Computed values

Ga5Al2P3Sb4 (space group R3m, #160), +1% (0001) biaxial strain by r2SCAN -> relative change in the (0001) interplanar spacing -0.453 %
Tl2YBiS4 (space group P2/m, #10), in the unit cell of K2YBiS4 by PBE0 -> calculated minimum direct energy gap 2.389 eV
W6AgSe8 (space group R-3, #148) by r2SCAN -> elastic constant C33 167.7 GPa, elastic constant C44 25.43 GPa, polycrystalline Poisson's ratio ν (Hill average) 0.331, aggregate compressional wave velocity V_P 2.880 km s⁻¹, S-wave velocity of the polycrystalline material 1.448 km s⁻¹, θ_D from the mean sound velocity 174.9 K
Be2Mg3Se2Te3 (space group R3m, #160), +2% (0001) biaxial strain by r2SCAN+rVV10 -> calculated bandgap energy 1.98 eV
NaLiBeGeSe4 (space group I-4, #82) by PBEsol -> electron effective mass m* 0.65 m₀
TcPt3O6 (space group Cmmm, #65) by HSE06 -> softest optical mode frequency at q = 0 (negative if unstable) 142.2 cm⁻¹
Rb2AgRhCl6 (space group Fm-3m) by SCAN -> electron effective mass m* 0.44 m₀
Ca2Cu3Ga (space group R-3m, #166) by BEEF-vdW -> E_form -0.22 eV/atom
PtS (space group F-43m, #216) by r2SCAN -> volumetric mass density 9.726 g/cm³, ⟨d_NN⟩ 2.327 Å, lattice parameter a 5.373 Å, smallest separation between any platinum atom and another atom 2.327 Å [expt.: PtS (cooperite, P42/mmc): density 10.254 g/cm³ (298 K, X-ray diffraction)]
Cs5AuO2Te (space group P4/mmm, #123), +1.5% [001] uniaxial strain, lateral dimensions fixed by revTPSS -> lowest photon energy hν with α ≥ 10 μm⁻¹ 2.796 eV, 589 nm reflectivity 13.65 %, optical constant n at 589 nm 2.170, extinction coefficient at 589 nm 0.050, optical constant n at 193 nm 1.427, extinction coefficient at 193 nm 0.975
GaAlN2 (space group Cm, #8), -0.8% (001) biaxial strain by PBEsol -> hole eff. mass (directional harmonic avg.) 0.607 m₀, E_strained − E_unstrained 1.715 meV per atom, average in-plane stress (tensile positive) -3.055 GPa
Mg6SnO8 (space group Fm-3m, #225), -0.75% (001) biaxial strain by PBEsol -> calculated bandgap energy 3.79 eV
Sn2TiO4 (space group P4_2/mbc, #135), +1.5% (001) biaxial strain by PBEsol -> calculated bandgap energy 1.07 eV [expt.: unstrained Sn2TiO4 (P42/mbc): band gap 1.5 eV (powder, surface photovoltage spectroscopy)]
C10H4N2S2 (space group P-1, #2), +0.5% (010) biaxial strain by DD-r2SCANH -> calculated bandgap energy 3.71 eV
La2Pt4InCd3 (space group P-4m2, #115) by PET-MAD-S 1.6 (machine-learned potential) (remark: without LO-TO splitting) -> highest Γ-point phonon frequency 214 cm⁻¹
C16H8N2 (space group P-1, #2), pressurized to 3 GPa by r2SCAN+D3(BJ) -> volume 8.8 Å³/atom [expt.: C16H8N2 (P-1) at ambient pressure: volume 10.38 Å³/atom (103 K, diffraction)]
In4N2PSb (space group Amm2, #38) by PET-MAD-S 1.6 (machine-learned potential) -> volume 22.0 Å³/atom
Sn3Si2C3 (space group Fmm2), on the lattice of Ge3Si2C3 by PBEsol -> ⟨d_NN⟩ 1.955 Å, mean Sn-site bond distance (CN = 4) 2.263 Å
Sr3Cu2Fe2O5Se2 (space group I4/mmm, #139) by LDA -> net magnetic moment μ 0.52 Bohr magnetons per atom
FeIr3 (space group Pm-3m, #221), +2.25% equibiaxial strain in (111), other strain components zero by PBEsol -> calculated bandgap energy 0.00 eV
CrCo2NiN (space group P4/mmm) by r2SCAN (remark: doubtful) -> volume 10.5 Å³/atom
Ba2SbTaO6 (space group C2/m, #12) by SevenNet-0 (machine-learned potential) -> volume 15.8 Å³/atom
L12 Pd3Sn (space group Pm-3m, #221) by rSCAN -> 589 nm reflectivity 68.77 %, optical constant n at 589 nm 3.047, extinction coefficient at 589 nm 4.759, optical constant n at 193 nm 1.431, extinction coefficient at 193 nm 1.708
Mn4NiIn5 (space group P4/mmm, #123) by v2-sregTM -> net magnetic moment μ 1.36 Bohr magnetons per atom